The Va(Te)^{0} defect (site 4 of 5) in rhombohedral ordered Mg0.2Hg0.8Te (R3m) (40-atom cell) was studied in vdW-DF-cx, where its calculated largest energy gap near the Fermi level equals 0.417 eV and its calculated HOMO-LUMO gap equals 0.417 eV. Within LDA, the Zn(Te)^{0} defect (next to 1 Be and 3 Zn) in trigonal ZnBeTe2 (P3m1) (36-atom cell, from the pure elements) (remark: doubtful: it includes the strain energy of another functional's geometry) is found to have a defect formation enthalpy ΔH_f of 3.6 eV. The (100) surface of Ta2VSi2 (P4/mbm) (12.9 Å film) was studied in N12, where its work function Φ equals 4.2 eV. CsLiAg2Br4 (I222) was studied in PBEsol, where its relative permittivity ε_r (electronic contribution, averaged over directions) equals 3.645 and its n_avg (long-wavelength limit, mean over directions) equals 1.909. Within HSE06, a tetragonal In2TeS4(100) slab (I4/m) (7.3 Å film) is found to have an electron affinity χ of 3.8 eV. Within SevenNet-l3i5 (machine-learned potential), the Va(Ge)^{0} defect (site 2 of 3) in monoclinic Ge5Si7 (P2) (48-atom cell, Ge-rich) is found to have a defect formation enthalpy ΔH_f of 2.1 eV. Within LDA, the P(S) defect (site 1 of 3) in orthorhombic SnHfS3Se (Imm2) (1 in 12) (remark: doubtful) is found to have a total spin moment m_s of the cell of 0.194 Bohr magnetons and a largest single-site spin moment (m_max) of 0.098 Bohr magnetons. Within PBEsol, a neutral Mg vacancy (next to 4 Ga and 8 Mg) in Mg2Ga (R32) (24-atom cell) is found to have a DOS within ~0.4 eV of E_F of 0.383 states/eV per atom. Within HSE06, the (0001) surface plane of rhombohedral aluminium (Al) (R-3m) (14.0 Å film) (remark: doubtful) is found to have a DOS within ~0.2 eV of E_F of 0.462 states/eV per atom. The Ir(Si) defect in chalcopyrite zinc silicon diphosphide (I-42d) (1 in 10) was studied in r2SCAN+D3(BJ)-ATM, where its calculated largest energy gap near the Fermi level equals 0.575 eV and its calculated HOMO-LUMO gap equals 0.060 eV. In the lab, ZnSiP2 (chalcopyrite, I-42d) shows a band gap of 2.1 eV (earlier experiments on single crystals). The (010) surface of alpha-Rb2Te (Pnma) (11.0 Å film) was studied in HSE06, where its mean nearest-neighbor separation equals 3.534 Å, its z_max − z_min of the slab's atomic positions equals 9.186 Å and its minimum distance between any two atoms equals 3.486 Å. Within r2SCAN, the Nb(Ag) defect in 2H delafossite silver aluminium oxide (1 in 8) is found to have a calculated HOMO-LUMO gap of 0.100 eV. Zn3CdGe4N8 (P1) was studied in evGW0@PBEsol, where its calculated E_gap equals 2.9 eV. Within PBEsol, tetragonal Ga3CrTi4 (I4/mmm) is found to have an atomic volume of 15 Å³ per atom. Within PBEsol, a monoclinic Hg2MgTe3(010) slab (Cc) (20.6 Å film) is found to have an electron affinity χ of 4.4 eV. a tetragonal CuNiYSi2(100) slab (I-4m2) (5.9 Å film) was studied in HSE06, where its work function Φ equals 4.3 eV. Within LDA, monoclinic Zn4Pd2Ba3 (C2/m) (remark: without LO-TO splitting) is found to have an ω_max(Γ) of 181 cm⁻¹. monoclinic ordered AgGaS0.5Te1.5 (C2) was studied in r2SCAN+D4, where its calculated largest energy gap near the Fermi level equals 0.899 eV and its calculated HOMO-LUMO gap equals 0.899 eV. an orthorhombic PtSiS(100) slab (Pca21) (11.5 Å film) was studied in r2SCAN, where its ionization energy equals 5.3 eV. The (10-10) surface of MgY4Zn2Al (R-3m) (5.9 Å film) was studied in r2SCAN, where its mean nearest-neighbor separation equals 2.986 Å, its z_max − z_min of the slab's atomic positions equals 4.630 Å and its minimum distance between any two atoms equals 2.886 Å. Within HSE06, the Zn(i)^{0} defect in monoclinic ordered Cd0.625Zn0.375Se (Cm) (32-atom cell, from the pure elements) (remark: doubtful: it includes the strain energy of another functional's geometry) is found to have a defect formation enthalpy ΔH_f of 2.1 eV. a tetragonal CuRh5(101) slab (P4/mmm) (7.8 Å film) was studied in HSE06 (remark: doubtful: it includes the strain energy of another functional's geometry), where its γ_surf equals 2.4 J m-2. Within PBEsol, a tetragonal Al2ZnSc3(110) slab (P4/mmm) (4.6 Å film) (remark: doubtful: the cells may differ in a second way, such as a distortion that only some of them made, so their differences needn't come from the stated change) is found to have a work function Φ of 3.3 eV. Within HSE06, the Ga(Sb)^{0} defect (site 3 of 5) in orthorhombic ordered Ga0.625Al0.375Sb (Amm2) (32-atom cell) is found to have a calculated largest energy gap near the Fermi level of 0.805 eV and a calculated HOMO-LUMO gap of 0.000 eV.